Calculated properties

Task: estimate the RS-DDH result for PtBa<sub>2</sub>Se (space group P4/mmm, No. 123).
Answer: calculated band gap 1.88 eV

Task: estimate the M11-L result for BiYO<sub>4</sub> (space group C2/c, No. 15).
Answer: calculated smallest direct gap 1.173 eV

Q: What does GGA-PBEsol give for CuSrSF (space group P4/nmm, No. 129) (remark: without LO-TO splitting)?
A: The highest zone-center phonon frequency is 326 cm⁻¹.

Task: estimate the GGA-PBEsol result for Pb2Si (space group I-4m2).
Answer: density of states within about 0.2 eV of the Fermi level 0.258 states/eV per atom, shear modulus (Hill average) 12.74 GPa, Young's modulus (Hill average) 34.52 GPa, elastic constant C11 55.58 GPa, elastic constant C12 30.60 GPa and elastic constant C13 33.11 GPa

Task: estimate the MS-PBEl result for Hf3Si2 (space group P4/mbm) (+0.5% biaxial strain in the (001) plane).
Answer: density of states within about 0.2 eV of the Fermi level 0.701 states/eV per atom, energy relative to the unstrained cell 0.721 meV/atom and mean in-plane stress, positive in tension 1.130 GPa

Q: What does r²SCAN give for PbIrNb (space group F-43m, No. 216) (remark: without LO-TO splitting)?
A: The highest zone-center phonon frequency is 179 cm⁻¹.

Q: What does r2SCAN+rVV10 give for SnP (space group C2/m, No. 12)?
A: The mean distance from the Sn site to its 4 nearest neighbours is 2.626 Å.

Task: estimate the r²SCAN result for InHg<sub>2</sub>AgS<sub>4</sub> (space group I-42m, No. 121) (+1% uniaxial strain along [001]).
Answer: energy relative to the unstrained cell 0.195 meV/atom and uniaxial stress, positive in tension 0.240 GPa

Task: estimate the HSE result for Al2B4N3P3 (space group C222).
Answer: calculated band gap 1.09 eV

Task: estimate the r²SCAN result for Zr5Al (space group Cmmm).
Answer: density 6.124 g/cm³, mean distance to the nearest neighbour 3.099 Å, lattice constant a 4.424 Å, lattice constant b 13.45 Å, lattice constant c 4.404 Å and mean distance from Zr to its 8 nearest neighbours 3.110 Å

Q: What does GGA-PBEsol give for AlZrSr<sub>2</sub>O<sub>6</sub> (space group Fm-3m, No. 225)?
A: The lowest optical phonon at the zone centre (negative if imaginary) is 42.00 cm⁻¹, the electron-phonon coupling constant λ is 0.153 and the electrons' mean free path at 300 K is 6.615 nm.

Q: What does DFT-LDA give for Ga<sub>3</sub>InSb<sub>4</sub> (space group R3m, No. 160) (remark: without LO-TO splitting)?
A: The highest zone-center phonon frequency is 222 cm⁻¹.

Q: What does GGA-PBEsol give for PdFe<sub>2</sub> (space group Cmmm, No. 65)?
A: The bulk modulus is 192 GPa.

In the lab, ZnBaO2 (P3121) shows a volume of 17.00 Å³/atom (diffraction).
Q: What does DFT-LDA give for ZnBaO<sub>2</sub> (space group Cmcm, No. 63)?
A: The volume is 14.7 Å³ per atom.

Q: What does HSE give for InZn<sub>2</sub>Lu (space group Fm-3m, No. 225)?
A: The Poisson's ratio (Hill average) is 0.365, the longitudinal speed of sound in a polycrystal is 3.137 km/s, the transverse speed of sound in a polycrystal is 1.445 km/s and the elastic Debye temperature is 179.0 K.

In experiments on Sr3BPO3 (P63/mmc), the volume is 19.02 Å³/atom (diffraction).
Q: What does r2SCAN+D3(BJ) give for Sr<sub>3</sub>BPO<sub>3</sub> (space group P6<sub>3</sub>/mmc, No. 194)?
A: The volume is 18.8 Å³ per atom.

Task: estimate the HSE result for Sc<sub>4</sub>P<sub>3</sub>Se (space group I4/mmm, No. 139).
Answer: calculated band gap 0.00 eV

Experiment gives unstrained SnNiCoMn (F-43m) a saturation moment per atom of 1.2 μB (5 K, magnetisation isotherm to 50 kOe).
Task: estimate the HISS result for quaternary Heusler SnNiCoMn (-1% biaxial strain in the (001) plane).
Answer: net magnetic moment 1.53 μB per atom

Task: estimate the GGA-PBEsol result for GaBiO<sub>2</sub>S (space group P4mm, No. 99).
Answer: formation energy -1.27 eV per atom

Task: estimate the GGA-PBEsol result for VLiNaKSe<sub>4</sub> (space group I-4, No. 82).
Answer: elastic Debye temperature 141.7 K

As measured, unstrained Ti4Bi2O11 (C2/m) has a volume of 12.24 Å³/atom (diffraction).
Q: What does PET-OMat-S (machine-learned potential) give for β-Ti<sub>4</sub>Bi<sub>2</sub>O<sub>11</sub> (+1% biaxial strain in the (001) plane)?
A: The volume is 12.7 Å³ per atom.

Q: What does PET-OMat-S (machine-learned potential) give for IrAgK<sub>2</sub>Cl<sub>6</sub> (space group P-3m1, No. 164) (remark: without LO-TO splitting)?
A: The highest zone-center phonon frequency is 306 cm⁻¹.

Q: What does TASK give for CaAlGaTe4 (space group Ama2)?
A: The hole mass (harmonic mean over directions) is 0.498 m_e.

Task: estimate the HSE result for Cd<sub>4</sub>Mg<sub>2</sub>S<sub>3</sub>Se<sub>3</sub> (space group Cm, No. 8).
Answer: formation energy -0.90 eV per atom